Relaxed structures from a DFT study of Pt on W's site in WO3 (P21/c)

They can include metastable forms and reference structures, such as a clean host or a free molecule. Learned potentials proposed many of the starting structures, and made any amorphous part.

A periodic cell (48 O, 1 Pt and 15 W atoms, charge +2, net moment 4 μB), relaxed in HSE06 with forces of up to 0.16 eV/Å left:
64
Lattice="0 -10.3897 0 10.5708 0 0.0118 5.0934 -5.1948 7.7434" pbc="T T T"
O 4.052 -1.607 0.041
O 9.16 -1.589 0.045
O 3.889 -6.787 0.054
O 9.317 -6.79 0.072
O 1.363 -8.66 0.165
O 2.469 -10.534 1.559
O 10.361 -10.198 1.602
O 5.045 -5.019 1.626
W 6.542 -4.029 1.6
O 5.046 -10.209 1.705
W 6.527 -9.125 1.67
O 7.731 -5.368 1.653
O 10.334 -4.988 1.732
W 1.231 -3.943 1.653
O 7.786 -10.498 1.76
O 2.463 -5.285 1.779
Pt 1.276 -9.056 1.917
O 5.432 -7.584 2.098
O 2.736 -2.655 2.119
O 10.713 -2.315 2.056
W 4.036 -11.81 2.219
W 9.111 -11.826 2.215
O 8.035 -7.929 2.164
W 9.199 -6.553 2.234
W 3.925 -6.53 2.217
O 8.022 -2.831 2.208
O 5.495 -2.453 2.182
O 2.776 -7.927 2.303
O 10.713 -7.562 2.315
O 11.771 -9.488 3.796
O 6.458 -9.352 3.817
O 6.463 -4.297 3.769
O 11.744 -4.098 3.805
O 3.935 -11.424 3.906
O 9.165 -11.445 3.906
O 3.985 -6.149 3.911
O 9.087 -6.143 3.921
W 6.468 -3.874 5.44
O 7.648 -12.923 5.544
W 6.46 -9.001 5.523
O 12.95 -7.71 5.517
W 11.745 -3.799 5.519
O 5.003 -13.186 5.623
O 10.248 -13.153 5.638
O 12.963 -12.88 5.598
W 11.754 -9.021 5.561
O 10.284 -7.961 5.558
O 4.971 -7.933 5.615
O 7.674 -7.677 5.579
O 5.281 -10.533 6.027
O 7.859 -10.313 5.973
O 13.161 -10.319 6.017
O 10.557 -5.34 6.003
O 13.15 -5.121 5.959
W 9.106 -11.624 6.091
W 14.437 -11.629 6.109
O 10.548 -10.542 6.054
W 9.126 -6.413 6.088
W 14.424 -6.402 6.099
O 7.846 -5.09 6.106
O 5.292 -5.308 6.151
O 11.711 -14.028 7.711
O 6.421 -8.831 7.69
O 11.716 -8.794 7.651

A periodic cell (48 O, 1 Pt and 15 W atoms, charge +1, net moment 3 μB), relaxed in HSE06 with forces of up to 0.14 eV/Å left:
64
Lattice="0 -10.3897 0 10.5708 0 0.0118 5.0934 -5.1948 7.7434" pbc="T T T"
O 1.337 -8.586 0.034
O 9.165 -1.601 0.043
O 3.926 -6.769 0.054
O 9.288 -6.757 0.065
O 4.042 -1.582 0.056
O 2.377 -10.609 1.491
O 10.33 -10.191 1.505
W 6.535 -4.028 1.644
O 5.054 -10.196 1.707
W 6.542 -9.131 1.671
O 7.716 -5.37 1.711
O 5.027 -5.002 1.681
O 10.322 -4.977 1.747
W 1.245 -3.958 1.661
O 7.78 -10.506 1.76
O 2.443 -5.318 1.779
Pt 1.276 -9.094 1.863
O 5.456 -7.578 2.104
O 2.759 -2.698 2.124
O 10.733 -2.325 2.066
W 4.015 -11.797 2.2
W 9.146 -11.818 2.206
O 2.806 -7.963 2.23
O 8.049 -7.935 2.156
O 10.722 -7.563 2.244
W 3.922 -6.571 2.217
W 9.229 -6.566 2.235
O 8.04 -2.812 2.209
O 5.489 -2.42 2.199
O 11.749 -9.474 3.821
O 6.477 -9.341 3.821
O 6.468 -4.246 3.832
O 11.755 -4.107 3.817
O 3.886 -11.387 3.886
O 9.195 -11.425 3.898
O 3.949 -6.196 3.92
O 9.13 -6.189 3.936
W 6.46 -9 5.53
W 11.744 -9.027 5.54
O 12.926 -7.688 5.541
W 6.455 -3.85 5.522
W 11.745 -3.797 5.53
O 4.964 -13.186 5.624
O 10.236 -13.17 5.635
O 7.642 -12.893 5.572
O 12.938 -12.851 5.601
O 4.96 -7.961 5.621
O 10.257 -7.98 5.597
O 7.656 -7.663 5.605
O 5.304 -10.552 6.012
O 7.888 -10.292 5.979
O 13.183 -10.286 6.024
O 10.59 -5.355 6.013
O 13.173 -5.092 5.974
W 9.116 -11.618 6.093
W 14.427 -11.612 6.104
O 10.575 -10.563 6.057
W 9.139 -6.411 6.089
W 14.409 -6.414 6.092
O 5.295 -5.345 6.122
O 7.888 -5.086 6.079
O 11.717 -14.021 7.708
O 6.421 -8.848 7.695
O 11.709 -8.815 7.692

A periodic cell (48 O, 1 Pt and 15 W atoms, net moment 2 μB), relaxed in HSE06 with forces of up to 0.27 eV/Å left:
64
Lattice="0 -10.3897 0 10.5708 0 0.0118 5.0934 -5.1948 7.7434" pbc="T T T"
O 1.265 -8.635 0.037
O 9.284 -6.826 0.047
O 3.992 -6.723 0.049
O 4.05 -1.642 0.023
O 9.214 -1.569 0.038
O 2.464 -10.522 1.454
W 6.656 -3.951 1.644
O 7.661 -10.555 1.748
O 4.976 -10.187 1.697
W 6.5 -9.154 1.659
O 7.744 -5.382 1.671
O 10.346 -5.06 1.709
W 1.213 -3.967 1.653
O 10.31 -10.233 1.756
O 2.487 -5.252 1.768
O 5.101 -5.002 1.76
Pt 1.301 -9.079 1.876
O 5.453 -7.594 2.136
O 7.995 -2.752 2.108
O 2.657 -2.622 2.126
O 10.637 -2.459 2.138
W 3.969 -11.785 2.209
W 9.256 -11.646 2.182
O 8.02 -7.979 2.151
O 2.797 -7.866 2.173
W 9.201 -6.609 2.223
W 3.974 -6.497 2.216
O 5.404 -2.448 2.192
O 10.682 -7.609 2.268
O 6.45 -9.377 3.829
O 11.861 -9.443 3.829
O 6.55 -4.21 3.846
O 11.759 -4.162 3.825
O 3.875 -11.381 3.902
O 9.138 -11.437 3.911
O 3.952 -6.179 3.94
O 9.097 -6.193 3.918
W 6.458 -9.023 5.535
W 11.768 -9.016 5.548
O 10.274 -7.987 5.541
W 6.468 -3.843 5.535
W 11.74 -3.819 5.53
O 4.96 -13.196 5.577
O 10.229 -13.178 5.614
O 12.925 -12.858 5.584
O 4.964 -7.964 5.616
O 7.655 -7.678 5.58
O 12.944 -7.671 5.572
O 7.64 -12.881 5.654
O 5.306 -10.572 6.027
O 10.596 -10.564 6.004
O 7.896 -10.283 5.989
O 10.595 -5.376 6.004
O 13.187 -5.08 5.988
W 9.138 -11.615 6.08
W 14.423 -11.634 6.095
O 13.197 -10.293 6.055
W 9.131 -6.429 6.074
W 14.429 -6.409 6.082
O 5.322 -5.342 6.112
O 7.901 -5.093 6.09
O 11.678 -14.023 7.696
O 6.391 -8.832 7.687
O 11.693 -8.815 7.667

A periodic cell (48 O, 1 Pt and 15 W atoms, charge -1, net moment 1 μB), relaxed in HSE06 with forces of up to 0.16 eV/Å left:
64
Lattice="0 -10.3897 0 10.5708 0 0.0118 5.0934 -5.1948 7.7434" pbc="T T T"
O 1.279 -8.763 0.016
O 4.036 -6.721 0.026
O 9.212 -6.724 0.014
O 9.271 -1.575 0.017
W 6.55 -9.177 1.648
W 1.266 -3.99 1.647
O 2.473 -10.597 1.712
O 7.727 -10.541 1.718
O 5.07 -10.213 1.716
O 2.444 -5.365 1.713
O 10.338 -5.019 1.719
W 6.549 -3.868 1.653
O 10.316 -10.259 1.779
O 7.717 -5.313 1.764
O 5.074 -5.002 1.765
Pt 1.279 -9.082 1.87
O 2.814 -7.917 2.133
O 8.009 -7.941 2.13
O 5.456 -7.603 2.14
O 10.644 -7.582 2.124
O 2.757 -2.808 2.137
O 8.035 -2.733 2.075
O 5.417 -2.408 2.075
W 3.826 -11.716 2.161
W 9.285 -11.703 2.184
W 3.977 -6.548 2.199
W 9.176 -6.544 2.194
O 10.717 -2.456 2.154
O 6.499 -9.374 3.828
O 11.805 -9.334 3.825
O 11.78 -4.2 3.84
O 9.137 -11.471 3.919
O 3.889 -11.441 3.892
O 3.91 -6.207 3.925
O 9.149 -6.218 3.92
O 6.512 -4.115 3.852
W 6.451 -8.998 5.527
W 11.731 -3.803 5.535
O 4.924 -13.209 5.638
O 10.205 -13.207 5.59
O 12.891 -12.824 5.57
W 11.765 -9.009 5.557
O 4.934 -7.995 5.581
O 10.225 -8.006 5.588
O 7.615 -7.635 5.577
O 12.902 -7.62 5.601
W 6.468 -3.833 5.553
O 7.606 -12.836 5.695
W 14.431 -11.623 6.048
O 5.333 -10.588 6.001
O 10.63 -10.588 5.961
O 7.938 -10.245 5.995
O 13.221 -10.24 5.955
W 9.149 -6.424 6.044
O 10.628 -5.397 6.018
O 7.935 -5.053 6.005
O 13.229 -5.041 6.013
W 9.136 -11.596 6.056
W 14.42 -6.396 6.061
O 5.352 -5.373 6.055
O 11.684 -14.022 7.675
O 6.403 -8.838 7.676
O 11.68 -8.846 7.653
O 9.07 -6.783 7.747

A periodic cell (48 O, 1 Pt and 15 W atoms, charge -2), relaxed in HSE06 with forces of up to 0.18 eV/Å left:
64
Lattice="0 -10.3897 0 10.5708 0 0.0118 5.0934 -5.1948 7.7434" pbc="T T T"
O 4.039 -6.702 0.025
O 9.184 -6.709 0.022
O 3.977 -1.6 0.022
O 9.247 -1.599 0.023
O 2.486 -10.597 1.709
O 7.726 -10.548 1.719
O 10.335 -10.279 1.706
O 5.081 -10.221 1.713
W 6.549 -9.163 1.655
O 2.445 -5.355 1.716
O 10.341 -5.029 1.719
W 1.262 -3.973 1.654
Pt 1.286 -9.088 1.812
O 7.716 -5.339 1.845
O 5.068 -5.016 1.838
W 6.561 -3.875 1.76
O 8.011 -7.958 2.141
O 2.804 -7.916 2.071
O 5.445 -7.618 2.141
O 10.64 -7.602 2.058
O 8.033 -2.737 2.134
O 10.706 -2.47 2.149
O 5.399 -2.41 2.122
W 3.831 -11.713 2.171
W 9.284 -11.678 2.166
W 9.193 -6.552 2.195
W 3.958 -6.55 2.197
O 2.743 -2.802 2.155
O 6.498 -9.381 3.833
O 11.791 -9.304 3.819
O 11.774 -4.207 3.843
O 3.876 -11.406 3.9
O 9.188 -11.41 3.896
O 3.857 -6.258 3.929
O 9.211 -6.262 3.926
O 6.5 -4.087 3.98
W 6.457 -8.998 5.532
W 11.739 -3.81 5.54
O 4.878 -13.175 5.639
O 10.207 -13.21 5.599
O 7.63 -12.765 5.639
O 12.875 -12.812 5.567
W 11.743 -9.023 5.558
O 4.922 -8.019 5.586
O 10.21 -8.032 5.63
O 7.605 -7.624 5.574
O 12.871 -7.626 5.639
W 6.455 -14.166 5.747
O 5.339 -10.583 6.023
O 10.642 -10.601 5.965
O 7.955 -10.213 6
O 13.216 -10.23 5.96
O 5.323 -5.42 6.017
O 10.646 -5.407 6.037
O 7.979 -5.063 5.994
O 13.226 -5.035 6.013
W 9.124 -11.605 6.051
W 14.429 -11.613 6.053
W 9.151 -6.416 6.06
W 14.411 -6.414 6.059
O 6.431 -14.052 7.63
O 11.693 -14.01 7.684
O 11.683 -8.884 7.747
O 6.408 -8.826 7.682

A periodic cell (48 O, 1 Pt and 15 W atoms, charge -3, net moment 1 μB), relaxed in HSE06 with forces of up to 0.21 eV/Å left:
64
Lattice="0 -10.3897 0 10.5708 0 0.0118 5.0934 -5.1948 7.7434" pbc="T T T"
O 4.054 -6.699 0.027
O 9.19 -6.708 0.025
O 6.583 -3.686 0.015
O 3.984 -1.594 0.027
O 9.26 -1.597 0.03
O 2.475 -10.6 1.689
O 7.717 -10.551 1.706
O 10.325 -10.262 1.705
O 5.072 -10.201 1.71
W 6.552 -9.152 1.657
O 2.433 -5.359 1.7
O 10.332 -5.01 1.713
W 1.266 -3.962 1.656
Pt 1.286 -9.082 1.803
O 7.707 -5.343 1.833
O 5.056 -5.001 1.838
W 6.56 -3.87 1.769
O 2.814 -7.923 2.047
O 8.024 -7.961 2.126
O 5.456 -7.602 2.144
O 10.654 -7.586 2.054
O 2.753 -2.803 2.144
O 8.044 -2.738 2.125
O 5.404 -2.392 2.125
W 3.834 -11.7 2.158
W 9.283 -11.67 2.156
W 3.957 -6.545 2.179
W 9.198 -6.541 2.178
O 10.715 -2.452 2.153
O 6.51 -9.383 3.814
O 11.799 -9.307 3.801
O 11.786 -4.209 3.823
O 3.857 -11.391 3.882
O 9.174 -11.402 3.883
O 3.833 -6.259 3.905
O 9.199 -6.254 3.904
O 6.509 -4.082 3.954
W 6.462 -9.069 5.53
W 11.745 -3.877 5.536
O 10.268 -13.155 5.591
O 4.944 -13.112 5.628
O 12.905 -12.821 5.576
W 11.735 -9.087 5.55
O 4.977 -7.964 5.58
O 10.266 -7.968 5.619
O 7.63 -7.63 5.585
O 12.894 -7.632 5.645
O 7.657 -12.779 5.653
W 6.441 -3.865 5.743
O 10.616 -10.556 5.938
W 9.091 -11.674 6.04
W 14.393 -11.666 6.042
O 5.308 -10.54 5.99
O 7.955 -10.205 5.994
O 13.219 -10.21 5.96
W 9.114 -6.471 6.05
W 14.378 -6.486 6.049
O 5.274 -5.381 5.976
O 10.608 -5.363 6.004
O 7.978 -5.056 5.978
O 13.22 -5.034 6.008
O 6.424 -14.069 7.62
O 11.691 -14.003 7.689
O 6.406 -8.816 7.688

A periodic cell (48 O, 1 Pt and 15 W atoms, charge +2, net moment 4 μB), relaxed in DD-RSH-CAM with forces of up to 0.25 eV/Å left:
64
Lattice="0 -10.3897 0 10.5708 0 0.0118 5.0934 -5.1948 7.7434" pbc="T T T"
O 3.856 -6.738 0.038
O 4.069 -1.538 0.028
O 9.149 -1.515 0.033
O 9.346 -6.74 0.058
O 1.353 -8.701 0.178
O 2.515 -10.478 1.623
O 10.372 -10.218 1.645
O 5.087 -5.062 1.625
W 6.546 -4.045 1.586
W 6.53 -9.128 1.678
O 7.769 -5.332 1.654
W 1.234 -3.943 1.666
O 7.815 -10.47 1.827
O 5.085 -10.246 1.765
O 2.5 -5.237 1.841
O 10.376 -5.021 1.792
Pt 11.846 -9.046 1.977
O 5.389 -7.624 2.038
O 10.674 -2.338 2.001
O 7.993 -7.89 2.104
O 2.705 -2.604 2.056
O 5.458 -2.499 2.133
W 4.042 -11.825 2.215
W 9.1 -11.836 2.214
W 9.191 -6.556 2.232
W 3.925 -6.533 2.218
O 7.984 -2.803 2.155
O 2.746 -7.873 2.296
O 10.648 -7.603 2.302
O 6.463 -4.267 3.739
O 11.769 -9.448 3.825
O 6.454 -9.268 3.83
O 11.743 -4.01 3.815
O 3.94 -11.51 3.902
O 9.17 -11.53 3.903
O 4.028 -6.189 3.903
O 9.048 -6.196 3.913
W 6.478 -3.877 5.406
W 6.463 -8.997 5.533
W 11.75 -3.792 5.526
O 5.073 -13.143 5.648
O 7.701 -12.991 5.562
W 11.765 -9.009 5.578
O 10.341 -7.903 5.587
O 13.004 -7.758 5.558
O 7.725 -7.735 5.645
O 10.311 -13.101 5.698
O 13.017 -12.94 5.664
O 5.028 -7.88 5.672
O 7.8 -10.375 5.914
O 10.499 -5.29 5.944
O 13.107 -5.174 5.891
O 5.225 -10.484 5.977
O 10.482 -10.489 6.031
O 13.117 -10.376 5.985
W 9.101 -11.615 6.085
W 14.434 -11.623 6.101
W 9.122 -6.407 6.08
W 14.425 -6.389 6.094
O 5.248 -5.247 6.129
O 7.788 -5.139 6.073
O 11.719 -8.834 7.639
O 11.713 -14.118 7.722
O 6.418 -8.912 7.706

A periodic cell (48 O, 1 Pt and 15 W atoms, charge +1, net moment 3 μB), relaxed in DD-RSH-CAM with forces of up to 0.12 eV/Å left:
64
Lattice="0 -10.3897 0 10.5708 0 0.0118 5.0934 -5.1948 7.7434" pbc="T T T"
O 1.356 -8.62 0.036
O 3.915 -6.702 0.045
O 4.096 -1.551 0.034
O 9.144 -1.541 0.036
O 9.3 -6.7 0.062
O 2.494 -10.508 1.509
O 10.37 -10.229 1.543
W 6.539 -4.04 1.638
W 6.54 -9.125 1.682
O 7.744 -5.337 1.739
O 5.065 -5.034 1.706
W 1.241 -3.947 1.671
O 7.8 -10.475 1.814
O 5.074 -10.223 1.764
O 2.483 -5.246 1.835
O 10.361 -5.004 1.801
Pt 1.281 -9.069 1.881
O 10.685 -2.341 2.017
O 8 -7.899 2.104
O 5.41 -7.609 2.058
O 2.711 -2.611 2.056
W 4.032 -11.805 2.205
W 9.118 -11.826 2.203
O 2.761 -7.89 2.196
O 10.65 -7.611 2.22
W 3.918 -6.557 2.216
W 9.218 -6.568 2.23
O 7.998 -2.789 2.172
O 5.457 -2.465 2.164
O 11.766 -9.429 3.827
O 6.467 -9.275 3.834
O 6.467 -4.212 3.84
O 11.755 -4.017 3.82
O 3.903 -11.47 3.891
O 9.19 -11.489 3.889
O 3.963 -6.245 3.913
O 9.104 -6.24 3.923
W 6.46 -8.998 5.54
W 11.754 -9.035 5.538
W 6.472 -3.86 5.522
W 11.748 -3.795 5.532
O 7.701 -12.956 5.596
O 10.313 -7.942 5.603
O 12.976 -7.747 5.579
O 5.027 -13.15 5.669
O 10.292 -13.124 5.688
O 12.991 -12.916 5.667
O 5.007 -7.917 5.668
O 7.702 -7.723 5.661
O 7.833 -10.35 5.929
O 10.538 -5.313 5.949
O 13.122 -5.148 5.916
O 5.253 -10.509 5.977
O 10.518 -10.521 6.011
O 13.139 -10.353 5.979
W 9.103 -11.615 6.088
W 14.433 -11.619 6.103
W 9.145 -6.42 6.083
W 14.398 -6.411 6.09
O 5.242 -5.306 6.093
O 7.84 -5.149 6.062
O 11.706 -14.098 7.724
O 6.408 -8.912 7.708
O 11.705 -8.874 7.693

A periodic cell (48 O, 1 Pt and 15 W atoms, net moment 2 μB), relaxed in DD-RSH-CAM with forces of up to 0.16 eV/Å left:
64
Lattice="0 -10.3897 0 10.5708 0 0.0118 5.0934 -5.1948 7.7434" pbc="T T T"
O 1.205 -8.683 0.048
O 9.316 -6.766 0.039
O 3.997 -6.636 0.04
O 4.089 -1.571 0.013
O 9.218 -1.494 0.03
O 2.487 -10.494 1.481
W 6.649 -3.966 1.637
W 6.509 -9.152 1.667
O 7.806 -5.326 1.684
W 1.223 -3.964 1.66
O 7.688 -10.512 1.81
O 10.348 -10.3 1.818
O 5.001 -10.213 1.76
O 2.547 -5.2 1.814
O 10.423 -5.114 1.773
O 5.16 -5.03 1.805
Pt 1.272 -9.079 1.9
O 2.646 -2.581 2.048
O 7.965 -7.923 2.086
O 2.745 -7.829 2.102
O 5.395 -7.623 2.078
O 7.963 -2.71 2.051
O 10.603 -2.512 2.093
W 3.989 -11.795 2.209
W 9.245 -11.675 2.187
W 9.197 -6.605 2.218
W 3.948 -6.514 2.206
O 5.385 -2.474 2.172
O 10.611 -7.665 2.265
O 11.878 -9.393 3.85
O 6.447 -9.292 3.839
O 11.779 -4.072 3.833
O 3.852 -11.452 3.899
O 9.13 -11.52 3.905
O 3.936 -6.254 3.924
O 9.065 -6.243 3.906
O 6.586 -4.156 3.85
W 6.452 -9.007 5.541
W 6.485 -3.847 5.532
W 11.738 -3.804 5.535
O 5.012 -13.149 5.585
W 11.784 -9.021 5.557
O 10.321 -7.945 5.571
O 7.696 -7.727 5.648
O 12.988 -7.715 5.627
O 10.275 -13.133 5.657
O 7.683 -12.934 5.729
O 12.966 -12.907 5.661
O 5.006 -7.918 5.663
O 7.853 -10.331 5.931
O 10.546 -5.332 5.935
O 13.143 -5.125 5.943
O 5.265 -10.528 5.978
O 10.548 -10.521 5.951
O 13.161 -10.341 6.017
W 9.13 -11.598 6.075
W 14.435 -11.637 6.087
W 9.141 -6.434 6.066
W 14.414 -6.395 6.077
O 5.272 -5.295 6.054
O 7.857 -5.147 6.058
O 11.666 -14.109 7.705
O 6.385 -8.906 7.696
O 11.677 -8.868 7.669

A periodic cell (48 O, 1 Pt and 15 W atoms, charge -1, net moment 1 μB), relaxed in DD-RSH-CAM with forces of up to 0.25 eV/Å left:
64
Lattice="0 -10.3897 0 10.5708 0 0.0118 5.0934 -5.1948 7.7434" pbc="T T T"
O 1.288 -8.868 0.016
O 4.034 -6.644 0.017
O 9.276 -1.493 0.012
W 6.552 -9.182 1.649
W 1.267 -3.993 1.648
W 6.553 -3.874 1.648
O 2.526 -10.544 1.784
O 7.77 -10.489 1.777
O 5.12 -10.258 1.763
O 10.36 -10.304 1.842
O 2.487 -5.312 1.771
O 7.765 -5.261 1.813
O 10.388 -5.067 1.765
O 5.124 -5.043 1.809
Pt 1.279 -9.085 1.9
O 7.99 -2.681 2.017
O 5.373 -2.451 2.02
O 2.774 -7.867 2.077
O 7.961 -7.888 2.073
O 5.408 -7.646 2.086
O 10.591 -7.632 2.081
O 2.712 -2.756 2.082
O 10.665 -2.501 2.099
W 3.829 -11.718 2.165
W 9.283 -11.708 2.186
W 3.972 -6.553 2.194
W 9.175 -6.552 2.19
O 6.492 -9.297 3.834
O 11.801 -9.256 3.847
O 11.774 -4.122 3.846
O 6.509 -4.035 3.841
O 3.895 -11.515 3.89
O 9.137 -11.546 3.913
O 3.914 -6.281 3.918
O 9.153 -6.297 3.912
W 6.454 -8.994 5.531
W 6.472 -3.825 5.534
W 11.734 -3.799 5.54
O 10.251 -13.164 5.64
O 12.935 -12.874 5.628
W 11.77 -9.004 5.571
O 4.982 -7.95 5.633
O 10.27 -7.962 5.644
O 7.659 -7.688 5.634
O 4.973 -13.165 5.675
O 12.949 -7.67 5.663
O 7.647 -12.89 5.752
O 10.578 -10.544 5.914
O 7.889 -10.299 5.938
O 13.174 -10.294 5.905
O 7.886 -5.103 5.933
W 14.429 -11.619 6.046
O 5.285 -10.544 5.951
W 9.141 -6.417 6.041
O 10.578 -5.354 5.966
O 5.309 -5.321 6.007
O 13.186 -5.091 5.955
W 9.131 -11.591 6.053
W 14.419 -6.388 6.059
O 11.684 -14.099 7.68
O 14.315 -11.851 7.749
O 6.401 -8.914 7.681
O 11.681 -8.92 7.658
O 9.068 -6.701 7.74

A periodic cell (48 O, 1 Pt and 15 W atoms, charge -2), relaxed in DD-RSH-CAM with forces of up to 0.20 eV/Å left:
64
Lattice="0 -10.3897 0 10.5708 0 0.0118 5.0934 -5.1948 7.7434" pbc="T T T"
O 4.044 -6.623 0.019
O 9.184 -6.631 0.016
O 6.589 -3.758 0.013
O 3.979 -1.523 0.016
O 9.25 -1.518 0.019
W 6.55 -9.166 1.656
W 1.263 -3.977 1.655
O 2.543 -10.538 1.763
O 7.773 -10.492 1.778
O 5.133 -10.266 1.758
O 10.384 -10.324 1.77
Pt 1.287 -9.085 1.811
O 2.489 -5.302 1.776
O 10.393 -5.078 1.765
W 6.563 -3.88 1.757
O 7.768 -5.282 1.898
O 5.118 -5.06 1.888
O 2.763 -7.864 2.012
O 10.586 -7.65 2.001
O 7.96 -7.901 2.086
O 5.396 -7.66 2.085
O 2.694 -2.747 2.098
O 7.985 -2.683 2.083
O 5.352 -2.456 2.072
O 10.654 -2.517 2.092
W 3.834 -11.712 2.173
W 9.285 -11.682 2.17
W 3.953 -6.554 2.195
W 9.192 -6.56 2.192
O 6.489 -9.305 3.838
O 11.785 -9.228 3.823
O 11.767 -4.13 3.847
O 3.882 -11.482 3.898
O 9.191 -11.484 3.893
O 3.858 -6.335 3.921
O 9.216 -6.341 3.918
O 6.493 -4.019 3.992
W 6.459 -8.996 5.535
W 11.741 -3.807 5.543
O 10.254 -13.168 5.648
O 12.919 -12.863 5.625
W 11.746 -9.019 5.555
O 4.967 -7.977 5.638
O 7.648 -7.676 5.63
O 4.925 -13.135 5.701
O 7.68 -12.821 5.698
O 10.256 -7.993 5.679
O 12.918 -7.681 5.691
W 6.461 -14.168 5.753
O 10.595 -10.557 5.917
O 7.908 -10.266 5.945
O 13.168 -10.283 5.902
O 7.933 -5.115 5.936
O 5.29 -10.541 5.974
O 5.273 -5.376 5.969
O 10.598 -5.366 5.985
O 13.178 -5.089 5.955
W 9.123 -11.6 6.051
W 14.422 -11.607 6.052
W 9.144 -6.412 6.055
W 14.408 -6.409 6.055
O 6.439 -14.119 7.634
O 11.692 -14.087 7.687
O 6.407 -8.903 7.686

A periodic cell (48 O, 1 Pt and 15 W atoms, charge -3, net moment 1 μB), relaxed in DD-RSH-CAM with forces of up to 0.17 eV/Å left:
64
Lattice="0 -10.3897 0 10.5708 0 0.0118 5.0934 -5.1948 7.7434" pbc="T T T"
O 4.081 -6.605 0.02
O 9.175 -6.611 0.021
O 6.579 -3.761 0.031
O 3.989 -1.523 0.019
O 9.265 -1.516 0.024
O 2.528 -10.539 1.74
W 6.548 -9.16 1.66
W 1.264 -3.97 1.658
O 7.764 -10.493 1.765
O 5.123 -10.256 1.761
O 10.371 -10.302 1.771
Pt 1.285 -9.076 1.796
O 2.486 -5.302 1.756
O 10.389 -5.058 1.763
W 6.558 -3.863 1.765
O 7.764 -5.282 1.899
O 5.11 -5.047 1.903
O 2.771 -7.867 1.96
O 10.595 -7.632 1.978
O 7.97 -7.903 2.073
O 5.406 -7.652 2.089
O 2.703 -2.746 2.087
O 7.996 -2.681 2.071
O 10.661 -2.498 2.096
O 5.361 -2.439 2.074
W 3.826 -11.698 2.158
W 9.285 -11.673 2.162
W 3.954 -6.546 2.174
W 9.184 -6.547 2.178
O 6.5 -9.308 3.822
O 11.794 -9.216 3.787
O 11.78 -4.129 3.83
O 3.862 -11.476 3.876
O 9.172 -11.483 3.881
O 3.828 -6.349 3.894
O 9.214 -6.339 3.899
O 6.501 -4.001 3.979
W 6.467 -9.08 5.534
W 11.742 -9.091 5.526
W 11.751 -3.888 5.541
O 10.327 -13.096 5.648
O 12.959 -12.88 5.639
O 5.033 -7.906 5.642
O 7.683 -7.688 5.643
O 4.998 -13.052 5.711
O 7.718 -12.838 5.729
O 10.327 -7.915 5.678
O 12.946 -7.692 5.704
W 6.449 -3.882 5.751
O 5.248 -10.483 5.935
O 10.564 -10.494 5.865
O 7.9 -10.263 5.937
O 13.161 -10.263 5.883
O 5.213 -5.326 5.921
O 10.549 -5.308 5.949
O 7.922 -5.116 5.924
O 13.165 -5.092 5.948
W 9.097 -11.683 6.039
W 14.391 -11.675 6.045
W 9.112 -6.481 6.047
W 14.382 -6.495 6.048
O 6.425 -14.15 7.628
O 11.683 -14.087 7.694
O 6.403 -8.892 7.693

A periodic cell (48 O and 16 W atoms), relaxed in DD-RSH-CAM with forces of up to 0.20 eV/Å left:
64
Lattice="0 -10.3897 0 10.5708 0 0.0118 5.0934 -5.1948 7.7434" pbc="T T T"
W 1.255 -9.196 1.623
W 6.537 -9.191 1.628
W 1.251 -3.997 1.622
W 6.544 -4.002 1.625
O 10.394 -10.262 1.71
O 5.109 -5.064 1.696
O 2.509 -10.482 1.793
O 7.792 -10.487 1.758
O 5.106 -10.259 1.755
O 2.503 -5.291 1.752
O 7.791 -5.295 1.781
O 10.389 -5.066 1.756
O 8.007 -7.911 2.029
O 5.403 -7.642 2.03
O 10.69 -7.649 2.022
O 2.715 -2.712 2.022
O 5.401 -2.454 2.015
O 10.684 -2.449 2.037
O 2.715 -7.904 2.071
O 8.001 -2.714 2.071
W 3.926 -11.799 2.16
W 9.205 -11.792 2.162
W 3.922 -6.598 2.155
W 9.213 -6.605 2.159
O 6.498 -9.279 3.792
O 11.732 -9.293 3.804
O 6.457 -4.099 3.792
O 11.782 -4.083 3.798
O 3.902 -11.555 3.872
O 9.195 -11.496 3.862
O 9.189 -6.352 3.866
O 3.916 -6.296 3.855
W 6.464 -9.015 5.497
W 11.767 -9.024 5.508
W 6.479 -3.83 5.497
W 11.749 -3.817 5.503
O 10.278 -13.144 5.62
O 7.682 -12.912 5.584
O 12.967 -12.918 5.643
O 4.994 -7.95 5.611
O 7.68 -7.719 5.625
O 12.969 -7.718 5.586
O 5 -13.151 5.655
O 10.281 -7.958 5.665
O 5.257 -10.527 5.908
O 7.854 -10.338 5.896
O 13.146 -10.343 5.873
O 5.261 -5.336 5.948
O 10.548 -5.336 5.916
O 7.861 -5.146 5.861
O 13.142 -5.146 5.9
W 9.131 -11.616 6.035
W 14.427 -11.627 6.036
O 10.542 -10.532 5.958
W 9.143 -6.435 6.029
W 14.419 -6.419 6.038
O 6.45 -14.124 7.664
O 11.675 -14.131 7.665
O 9.048 -11.904 7.736
O 14.36 -11.862 7.744
O 6.392 -8.931 7.658
O 11.738 -8.921 7.664
O 9.062 -6.656 7.74
O 14.34 -6.706 7.739
